HSE06 hybrid DFT run on ZrVO4 (space group P2/c) finished: calculated direct gap E_g^dir = 3.02 eV
HSE06 hybrid DFT run on CdCu2GeTe2Se2 (space group Fmm2, no. 42) finished: calculated direct gap E_g^dir = 0.61 eV
HSE06 hybrid DFT run on SnZnF4 (space group Cmc2_1, no. 36) finished: calculated direct gap E_g^dir = 5.53 eV
B3LYP run on GaP (gallium phosphide) finished: calculated direct gap E_g^dir = 2.58 eV, calculated E_g^SOC = 2.54 eV, ρ = 3.95 g/cm³, energy relative to competing phases = -519 meV/atom [experiment: smallest direct gap = 2.78 eV (298 K, at zone centre), band gap = 2.24 eV (p-type), density = 4130 kg/m³ (cubic -43m)]
r2SCAN meta-GGA run on In5P3Te3 (space group Pc, no. 7) finished: calculated direct gap E_g^dir = 0.26 eV
HSE06+D3 run on InHgCuTe3 (space group C222_1, no. 20) finished: calculated direct gap E_g^dir = 0.81 eV, calculated E_g^SOC = 0.54 eV, ρ = 6.93 g/cm³, energy relative to competing phases = 2 meV/atom
HSE06 hybrid DFT run on BeCd2Te3 (space group Cmc2_1, no. 36) finished: calculated direct gap E_g^dir = 2.25 eV, calculated E_g^SOC = 1.95 eV
r2SCAN meta-GGA run on InMg2AgSe4 (space group Cm, no. 8) finished: calculated direct gap E_g^dir = 0.59 eV
HSE06 hybrid DFT run on SrCaPb (space group Pnma) finished: calculated direct gap E_g^dir = 0.65 eV
HSE06 hybrid DFT run on Cu2CdSnTeS3 (space group Cm) finished: calculated direct gap E_g^dir = 0.95 eV, ρ = 5.13 g/cm³, energy relative to competing phases = 28 meV/atom
HSE06 hybrid DFT run on chalcopyrite magnesium silicon arsenide (space group I-42d, no. 122) finished: calculated direct gap E_g^dir = 1.82 eV, calculated E_g^SOC = 1.77 eV, ρ = 3.59 g/cm³, energy relative to competing phases = -13 meV/atom [experiment: band gap = 1.83 eV, optical gap = 1.83 eV (at an unstated temperature)]
HSE06 hybrid DFT run on quartz-type germanium dioxide finished: calculated direct gap E_g^dir = 5.58 eV, ρ = 4.11 g/cm³, energy relative to competing phases = 11 meV/atom [experiment: band gap = 6.6 eV (hexagonal, quartz type), density = 4.228 g/cm³ (α-quartz type, 298 K)]